Computed values

Hf4CuGeN2 [P-6m2] / r2SCAN / theoretical density 12.15 g/cc / avg. NN distance rNN 2.381 Å / cell parameter a 3.214 Å / c-axis length 13.41 Å / mean bond length between the Cu site and its 12 nearest neighbours 2.991 Å
β-Ga2O3 [C2/m], -1.2% biaxial strain in the (100) plane / PBEsol (remark: without LO-TO splitting) / top zone-centre optical mode 746 cm^-1; vs measured: unstrained Ga2O3 (β, C2/m): highest zone-centre phonon = 766.7 cm⁻¹ (298 K, Ag(10), highest Raman-active mode)
antiperovskite Li3SeF / r²SCAN+D3(BJ) / V/N 12.3 Å³/atom
intermetallic Sc2Ta3TiFe6 [I4mm] / PBEsol / formation energy -0.27 eV atom⁻¹
intermetallic In2Au2Sn [P-3m1] / HISS+SOC (remark: doubtful) / near-Fermi-level density of states (DOS, window half-width ≈ 0.2 eV) 0.322 states/eV per atom
barium iridium germanide BaIrGe [P4/nmm], +3% biaxial strain parallel to (001) / r2SCAN (remark: doubtful: it relaxed to a cell whose proportions differ from the given one's by over 8%) / near-Fermi-level density of states (DOS, window half-width ≈ 0.2 eV) 0.692 states/eV per atom / total energy per atom referenced to zero strain 21.26 meV per atom / mean in-plane stress (negative in compression) 3.723 GPa
scandium zirconium nitride Sc2ZrN [Immm] / r2SCAN / formation energy -1.02 eV atom⁻¹
Cd3HgSb4AsP3 [Cm] / PBEsol / V/N 23.1 Å³/atom
intermetallic MoNbAl2 [P4/mmm] / PBEsol / near-Fermi-level density of states (DOS, window half-width ≈ 0.2 eV) 0.672 states/eV per atom / average electron speed at the Fermi level 5.296 10⁵ m/s
K2PBr5 [I4mm] / LDA / formation energy -1.30 eV atom⁻¹
MgMo2O4 [Fd-3m], at 6 GPa / PET-OMAD-S (machine-learned potential) (remark: without LO-TO splitting) / top zone-centre optical mode 769 cm^-1
Mg3SnS4 [P4/mmm], +1.8% shear strain between [100] and [001] / r2SCAN / avg. NN distance rNN 2.589 Å / minimum first-shell distance around S 2.530 Å / distance from S to its farthest first-shell neighbor 2.814 Å
scandium copper oxide ScCuO2 [C2/m] / HSE06 / V/N 12.9 Å³/atom; vs measured: ScCuO2 (P63/mmc): volume = 12.78 Å³/atom (11 K, diffraction)
infinite-layer SrCuO2 [P4/mmm], +0.8% biaxial strain in the (001) plane / LDA (remark: without LO-TO splitting) / top zone-centre optical mode 515 cm^-1; vs measured: unstrained SrCuO2 (Cmcm): highest zone-centre phonon = 580 cm⁻¹ (single crystal, polarized far-infrared reflectivity fit)
HfMo3C2N2 [P-3m1], in the NbMo3C2N2 lattice / PBEsol / avg. NN distance rNN 2.162 Å / mean bond length between the Hf site and its 6 nearest neighbours 2.309 Å
rubidium potassium iridium chloride Rb2KIrCl6 [I4/m] / r2SCAN (remark: without LO-TO splitting) / top zone-centre optical mode 334 cm^-1
intermetallic TiCuAl2 [I-4m2] / PET-OMat-S (machine-learned potential) (remark: without LO-TO splitting) / top zone-centre optical mode 353 cm^-1
yttrium platinum phosphide YPt3P [P4mm] / r2SCAN / electrical resistivity at 300 K 32.2 μΩ-cm
intermetallic Fe2Pd3Cu [P4/mmm], in the Fe2Pd3Au lattice / r2SCAN / total magnetic moment per atom 1.21 μ_B/atom
calcium praseodymium sulfide CaPr2S3 [P-3m1], in the CaLu2S3 lattice / PBEsol+SOC / total magnetic moment per atom 0.73 μ_B/atom
rubidium aluminum indium iodide RbAlIn2I6 [R3] / r2SCAN / directional harmonic mean hole mass ⟨1/mh*⟩⁻¹ 1.385 m_e
Cu3Sc2AlO6 [C2/m] / LDA / V/N 11.3 Å³/atom
Cd3S2Se [Cmc21] / HSE06 / calculated energy gap 1.98 eV
Ba4ClF7 [Pm] / PET-MAD-S 1.6 (machine-learned potential) / bulk modulus 34 GPa